At the PBE level, monoclinic PbGeSi$_4$N$_8$ [Pm, monoclinic] shows a cell volume per atom of 12 Å3/atom.
At the optB88-vdW level, orthorhombic Ti$_3$NbSi$_2$Pb$_2$ [Pmmm, orthorhombic] (external pressure of 16 GPa) shows a cell volume per atom of 17 Å3/atom.
According to PET-OMat-S (machine-learned potential), tetragonal Fe$_2$CoNi [P4/mmm, tetragonal] ([100] axis strained uniaxially by -1.5%) has a cell volume per atom of 11 Å3/atom.
At the PBEsol level, CaF2-type NiSi$_2$ ([110] axis strained uniaxially by -2.25%) shows a cell volume per atom of 13 Å3/atom. When unstrained NiSi2 (Fm-3m) is measured, the volume is 13.17 Å³/atom (diffraction).
According to LDA, cubic ordered Mg$_{0.5}$Zn$_{0.5}$ [Pm$\bar{3}$m, cubic] (external pressure of 7.5 GPa) has a cell volume per atom of 15 Å3/atom.
At the PW91 level, hexagonal diamond Si shows a cell volume per atom of 20 Å3/atom. Measurements on Si (Fd-3m) find a volume of 20.02 Å³/atom (diffraction).
At the PET-OMat-S (machine-learned potential) level, tetragonal ordered SrHf$_{0.5}$Ti$_{0.5}$O$_3$ [P4/mmm, tetragonal] (external pressure of 20 GPa) shows a cell volume per atom of 12 Å3/atom.
At the PBEsol level, tetragonal ZrW$_4$N$_5$ [I4/m, tetragonal] shows a cell volume per atom of 11 Å3/atom.
At the PET-MAD-S 1.6 (machine-learned potential) level, PbGe7 [Amm2] shows a cell volume per atom of 25 Å3/atom.
According to PBE, orthorhombic ordered Ge$_{0.25}$Si$_{0.75}$ [Fmm2, orthorhombic] ((100)-plane biaxial strain: -1%) has a cell volume per atom of 22 Å3/atom.
At the rigid-ion Morse (force field) level, rhombohedral ScAlO$_3$ [R$\bar{3}$, rhombohedral] (36% unlike-species pairs, R3 ordering) shows a cell volume per atom of 10 Å3/atom. In the lab, ScAlO3 (Pnma) shows a volume of 9.30 Å³/atom (293 K, diffraction).
At the SevenNet-0 (machine-learned potential) level, tetragonal TiTaWCo$_9$ [P4mm, tetragonal] shows a cell volume per atom of 12 Å3/atom.
According to AM05, cubic PdCoNi$_2$ [F$\bar{4}$3m, cubic] has a cell volume per atom of 12 Å3/atom.
At the PBE level, monoclinic ordered In$_{0.5}$Ga$_{0.25}$Al$_{0.25}$Sb [Pm, monoclinic] shows a cell volume per atom of 33 Å3/atom.
According to PET-OMAD-S (machine-learned potential), MgRuP2 [R3m] (at 3 GPa) has a cell volume per atom of 19 Å3/atom.
At the MACE-MPA-0+D3(BJ) (machine-learned potential) level, rhombohedral GaLuO$_3$ [R32, rhombohedral] shows a cell volume per atom of 12 Å3/atom.
At the MACE-MPA-0 (machine-learned potential) level, rhombohedral Mg$_2$PCl [R3m, rhombohedral] ((0001)-plane biaxial strain: -1.2%) shows a cell volume per atom of 25 Å3/atom.
At the r2SCAN level, macedonite (PbTiO$_3$) shows a cell volume per atom of 13 Å3/atom. In experiments on it, the volume is 12.62 Å³/atom (298 K, diffraction).
At the PBEsol level, PdIn3 [I4/mmm] shows a cell volume per atom of 20 Å3/atom.
At the MACE-MPA-0 (machine-learned potential) level, HfZrO4 [Pmmn] (-0.8% biaxial strain in the (001) plane) shows a cell volume per atom of 11 Å3/atom.
According to MEAM (force field), TiN ([111] axis strained uniaxially by -1.2%) has a cell volume per atom of 9 Å3/atom. As measured, unstrained TiN (Fm-3m) has a volume of 9.51 Å³/atom (diffraction).
At the PET-OMAD-S (machine-learned potential) level, monoclinic Pt$_3$PdSi$_4$ [Pm, monoclinic] ((010)-plane biaxial strain: +0.75%) shows a cell volume per atom of 15 Å3/atom.
According to LDA, wurtzite AlAs has a cell volume per atom of 22 Å3/atom. In experiments on AlAs (F-43m), the volume is 22.67 Å³/atom (diffraction).
At the RPBE level, hexagonal Laves phase TiFe$_2$ ((0001)-plane biaxial strain: -1.6%) (remark: doubtful) shows a cell volume per atom of 13 Å3/atom. In the lab, unstrained TiFe2 (P63/mmc) shows a volume of 13.00 Å³/atom (diffraction).